tetragonal Cu4 Sc3 Y1 in P4/mmm / MS-B86bl / density of electronic states g(E) within roughly 0.2 eV on either side of the Fermi level 0.612 states/eV per atom
rhombohedral Cu3 Rh2 in R$\bar{3}$m / HSE03 / density of electronic states g(E) within roughly 0.2 eV on either side of the Fermi level 0.675 states/eV per atom / polycrystalline shear modulus in the Voigt-Reuss-Hill approximation 81.29 GPa / polycrystalline Young's modulus (Hill) 211.6 GPa / C11 336.6 GPa / C12 115.3 GPa / C13 104.8 GPa
Au2ZrAl in P4/mmm, on the lattice of Au2AgAl / DFT (r2SCAN) (remark: doubtful) / density of electronic states g(E) within roughly 0.2 eV on either side of the Fermi level 0.614 states/eV per atom / avg. Fermi velocity v$_{F}$ 5.618 10⁵ m/s
tetragonal Co1 Ga1 Pt1 Ti1 in I$\bar{4}$m2, P = 4 GPa / DFT (LDA) / density of electronic states g(E) within roughly 0.2 eV on either side of the Fermi level 0.430 states/eV per atom / avg. Fermi velocity v$_{F}$ 2.252 10⁵ m/s
BiTe in Fm-3m, on the lattice of InTe / WC / density of electronic states g(E) within roughly 0.2 eV on either side of the Fermi level 0.711 states/eV per atom / avg. Fermi velocity v$_{F}$ 13.02 10⁵ m/s
B2 RuAl in Pm$\bar{3}$m, uniaxial [001] strain of -1.2% / DFT (LDA) / density of electronic states g(E) within roughly 0.2 eV on either side of the Fermi level 0.768 states/eV per atom / avg. Fermi velocity v$_{F}$ 5.745 10⁵ m/s
rhombohedral Ca1 La1 in R$\bar{3}$m / hybrid DFT (HSE06) / density of electronic states g(E) within roughly 0.2 eV on either side of the Fermi level 1.491 states/eV per atom / avg. Fermi velocity v$_{F}$ 2.905 10⁵ m/s
In in I4/mmm, -1% uniaxial strain along [001] / DFT-PBEsol / density of electronic states g(E) within roughly 0.2 eV on either side of the Fermi level 0.437 states/eV per atom / avg. Fermi velocity v$_{F}$ 15.19 10⁵ m/s / free-carrier plasma energy averaged over all directions 10.71 eV / unscreened plasma energy in the basal plane 10.57 eV / c-axis unscreened plasma energy 10.97 eV / direction-averaged resistivity scaling figure of merit (ρ$_{0λ}$) 6.890 10⁻¹⁶ Ω m² [experimental value: unstrained In (I4/mmm): plasma energy 10.9 eV (unrestricted Drude plus two-Lorentz fit)]